- ordered In$_{0.5}$GaAl$_{0.5}$O$_3$ in R3, ε_[0001] = -1.5%, uniaxial: DFT-PBEsol cell volume per atom 10.0 Å³/atom
- YTaO$_4$ in Cmmm: DFT-r2SCAN cell volume per atom 13.3 Å³/atom [experiment: YTaO4 (P2/c): volume = 12.22 Å³/atom (diffraction)]
- TaRu$_2$Al in P4/mmm: DFT-PBE cell volume per atom 14.8 Å³/atom
- IrCo$_2$Pt in I$\bar{4}$m2, -0.5% biaxial strain parallel to (100): SevenNet-0 (machine-learned potential) cell volume per atom 13.0 Å³/atom
- t-Se: revPBE+D3(BJ) cell volume per atom 23.2 Å³/atom [experiment: volume = 26.10 Å³/atom (diffraction)]
- Ti$_3$TaSi$_8$ in Cm: DFT-PBE cell volume per atom 14.5 Å³/atom
- Hf$_2$ZrSiO$_8$ in I$\bar{4}$m2, +1.5% biaxial strain parallel to (001): DFT-r2SCAN cell volume per atom 12.2 Å³/atom
- Ta$_2$O$_5$ in C2/m, starting from the C2/m structure: DFT (LDA) cell volume per atom 13.1 Å³/atom [experiment: Ta2O5 (Pmmm): volume = 12.73 Å³/atom (diffraction)]
- AuCu5Sn6 in P-3m1: DFT-r2SCAN cell volume per atom 19.3 Å³/atom
- ordered Si$_{3.5}$Ge$_{0.5}$C$_3$ in Cm, at 8 GPa: DFT-PBEsol cell volume per atom 11.3 Å³/atom
- TiMoCu in F$\bar{4}$3m: DFT-PBEsol cell volume per atom 17.2 Å³/atom
- LiBi in P4/mmm, at 4 GPa: DFT-r2SCAN cell volume per atom 21.8 Å³/atom
- Hf$_2$VRh in Cmmm: MACE-MPA-0 (machine-learned potential) cell volume per atom 17.6 Å³/atom
- rock-salt AlSb in Fm-3m: PBE+D3(BJ) cell volume per atom 22.9 Å³/atom [experiment: AlSb (F-43m): volume = 28.86 Å³/atom (diffraction)]
- SnO$_2$ in P6$_2$22: DFT-PBE cell volume per atom 23.1 Å³/atom [experiment: SnO2 (P42/mnm): volume = 11.92 Å³/atom (diffraction)]
- HfTaC2 in P4/mmm: DFT (LDA) cell volume per atom 11.3 Å³/atom